DFT results

Within r2SCAN+rVV10, Aurivillius-phase strontium bismuth niobium oxide (Cmc2₁) is found to have a largest longitudinal-mode acousto-optic figure of merit of 14.95 10⁻¹⁵ s³/kg, a Brillouin figure (n⁷p²/ρv)_max of 810 10⁻⁹ m² s/kg, a pressure coefficient of the mean refractive index of 10.69 10⁻³ per GPa and a maximum stress-optic coefficient of 14.72 per TPa.
The (310) surface of Hf6Zr3N (Cmc21) was studied in r²SCAN, where its work function φ equals 3.28 eV.
SrMg2Bi2 (P-3m1) was studied in r²SCAN, where its total magnetic moment per atom equals 0.00 μB/atom.
Th2IrAu (R-3m) was studied in r²SCAN, where its bulk modulus K equals 97 GPa.
alpha-strontium manganese trioxide (P6₃/mmc) was studied in r2SCAN+U, where its modulus of rigidity equals 82 GPa and its Young's modulus E equals 205 GPa.
Ni₅O₆ (C2/m) was studied in r²SCAN, where its bulk modulus K equals 171 GPa.
Within r2SCANh, BeSiP2 (I-42d) (remark: without LO-TO splitting) is found to have a highest phonon wavenumber at q = 0 (without LO–TO splitting) of 601 1/cm.
Within r2SCAN, with a whole hole, Zn3WN4 (Pmn21) (element: N, hole: whole) is found to have a first-inflection energy of the nitrogen K absorption edge with a full 1s core hole of 398.0 eV, an energy of the first absorption maximum at the nitrogen K edge in the full-core-hole (FCH) approximation of 398.5 eV, a σ_abs at the first N K-edge XAS peak (FCH) of 1.391 Mb and a N K-edge XAS energy at maximum intensity, E_max (FCH) of 400.2 eV.
ZnCu₂SiTe₂Se₂ (C2) was studied in HSE, where its calculated smallest valence-to-conduction band separation at the same k-point equals 1.39 eV, its calculated SOC-corrected band gap equals 1.24 eV, its ρ equals 5.46 g/cm^3 and its E_hull (compound itself excluded from the hull) equals 16 meV/atom.
Sn₂ThO₆ (C2/m) was studied in HSE, where its calculated smallest valence-to-conduction band separation at the same k-point equals 4.60 eV.
TiSe₅ (Cmcm) was studied in r2SCAN+D4, where its volume per atom equals 24.6 A^3/atom.
Within r²SCAN, the (112) face of Ir₄TaMg₃ (P4/mmm) is found to have a surface energy σ of 2.26 J/m^2.
Within r²SCAN, TiV2C3 (P-3m1) is found to have a volume per atom of 9.3 A^3/atom.
Within G0W0 from r2SCAN, Al₂MgSe₂S₂ (R3̄m) is found to have an onset energy of fast electron-initiated impact ionization (G0W0) of 8.29 eV, a calculated G₀W₀ QP energy gap taken as input to the ionization rates of 4.08 eV, an onset energy of fast impact ionization for holes (G0W0) of 11.8 eV and a hot-electron lifetime 15 eV above the conduction band edge (G0W0) of 0.69 fs.
CuTaGe (Pnma) was studied in r²SCAN, where its total magnetic moment per atom equals 0.00 μB/atom.
Within strained cells' levels (r2SCAN, without spin-orbit coupling), Pb4SnTeS4 (R3m) is found to have a deformation potential constant for holes of 4.1 eV.
InMg₂CuS₄ (I4̄2m) was studied in r2SCAN+rVV10, where its calculated bandgap energy equals 1.53 eV.
Within Eliashberg theory (on r2SCAN's linear response, with PBEsol's spin-orbit correction), Ru₆Ta₂B (Fm3̄m) is found to have a Sommerfeld coefficient γ (r2SCAN, SOC-corrected where applicable) of 18.45 mJ/(mol K²), an anisotropic Eliashberg T_c (r2SCAN, with any spin-orbit correction) of 1.0 K, an electron-phonon coupling strength from r²SCAN with any correction for spin-orbit interaction of 0.41, a superconducting critical temperature T_c (isotropic Migdal–Eliashberg, r2SCAN, with any spin–orbit coupling correction) of 0.5 K, a clean-limit London penetration depth (r2SCAN, with any spin-orbit correction) of 50 nm and an intrinsic coherence length ξ_0 (r²SCAN, SOC-corrected where applicable) of 820 nm.
NaGe₂N₃ (Cmc2₁) was studied in DD-RSH-CAM with spin-orbit coupling, where its calculated minimum direct energy gap less the fundamental gap with the dielectric-dependent range-separated hybrid DD-RSH-CAM equals 0.11 eV.
Within r2SCAN+rVV10, KPr3Te4 (P63/mmc) is found to have a ρ of 5.77 g/cm^3, an E_hull (compound itself excluded from the hull) of 5 meV/atom and a density of states at the Fermi level of 0.42 per eV per atom.
Cr3Si-type AlMo₃ was studied in r²SCAN, where its total magnetic moment per atom equals 0.00 μB/atom.
rhombohedral Sb2Te3 (R-3m) was studied in vdW-DF-cx, where its formation energy from the elements equals -0.12 eV/atom. Experimentally, it has a formation enthalpy of -56.49 kJ/mol, or -0.1171 eV/atom (273 K, metal solution calorimetry).
Within r2SCAN+U, mcconnellite (copper(I) chromite) is found to have a volume per atom of 10.9 A^3/atom. Experimentally, it has a volume of 10.91 Å³/atom (diffraction).
Zr₂ON₂ (Ibca) was studied in HSE, where its calculated bandgap energy equals 2.73 eV.